Q: What does optPBE-vdW give for CuFeAg2P2O8 (space group P-4, No. 81) (uniaxial strain ε = +1.5% along [001])?
A: The maximum spin magnetic moment on a single atom is 3.686 μB.

Q: What does HSE06 give for Mn2PbCl6 (space group P-31m, No. 162) (uniaxial strain ε = +1% along [0001])?
A: The maximum spin magnetic moment on a single atom is 4.556 μB.

Task: estimate the rev-vdW-DF2 result for PtVTiS6 (space group Cm, No. 8) (biaxial ε_∥ = -2%, (010) plane).
Answer: maximum spin magnetic moment on a single atom 0.917 μB, E(ε) − E(0) 5.255 meV atom⁻¹ and avg. in-plane stress (+ = tension) -2.214 GPa

As measured, unstrained ZnV2O4 (I41/amd) has an ordered moment of 0.65 μB (for V, 1.8 K, neutron powder diffraction).
Task: estimate the HSE06 result for ZnV2O4 (space group I41/amd) (+1% biaxial strain in the (100) plane).
Answer: maximum spin magnetic moment on a single atom 1.824 μB

Q: What does PBEsol give for VMgF6 (space group C2/m, No. 12) (biaxial ε_∥ = -2%, (100) plane)?
A: The maximum spin magnetic moment on a single atom is 0.899 μB, the E(ε) − E(0) is 2.876 meV atom⁻¹ and the avg. in-plane stress (+ = tension) is -1.800 GPa.

Task: estimate the r2SCAN+D3(BJ) result for osmium tetrachloride (space group Cmmm, No. 65) (+2% equibiaxial strain in (001), other strain components zero).
Answer: maximum spin magnetic moment on a single atom 1.425 μB, E(ε) − E(0) 1.084 meV atom⁻¹ and avg. in-plane stress (+ = tension) 0.595 GPa

Task: estimate the HSEsol result for 1T-vanadium diselenide (pressurized to 1.5 GPa).
Answer: maximum spin magnetic moment on a single atom 1.392 μB

Q: What does PBEsol give for FeSbO4 (space group I41md) (spins alternating (001) planes)?
A: The maximum spin magnetic moment on a single atom is 3.742 μB and the total energy with respect to the ferromagnetically initialised solution is 19.07 meV per Fe atom.